DFT results

## AlTi$_{2}$Ge$_{3}$ (Pmmn, #59)
r²SCAN results
bulk modulus B$_{0}$: 118 GPa

## Sr(IO$_{3}$)$_{2}$·H$_{2}$O (P2$_{1}$/c, #14), gap: own, wavelength: 589, thickness: 500
r2SCAN with independent particles and r2SCAN0's gap, at 589 nm results
real part of the refractive index at 589 nm (provided the direct gap exceeds the photon energy): 1.777
birefringence at 589 nm (if below the direct band gap): 0.070

## Rh$_{2}$BaSi$_{9}$ (C2/c, #15)
r²SCAN results
crystal density: 4.75 g/cm^3
E$_{hull}$ (compound itself excluded from the hull): 11 meV per atom
cohesive energy (E$_{coh}$): 4.97 eV/atom

## Ag$_{2}$SrSi$_{2}$ (I4/mmm, #139)
r²SCAN results
volume per atom: 20 Å^3/atom
experimental value: volume = 20.11 Å³/atom (diffraction)

## Sr$_{7}$SiN$_{6}$ (Pbcn, #60)
r²SCAN results
shear modulus μ: 44 GPa
Young modulus: 109 GPa

## Li2FeScSi4O12 (C2)
r2SCAN+U, with HSE06's ε∞ results
total (electronic + ionic) dielectric constant: 9

## Li2ZnF4 (C2/m)
HSE06 results
calculated energy gap: 7.6 eV

## Sc$_{4}$Sb$_{3}$Te (Cmmm, #65)
r2SCAN+rVV10, Reuss's bound at 300 K results
r2SCAN Reuss-averaged bulk modulus at room temperature: 68.7 GPa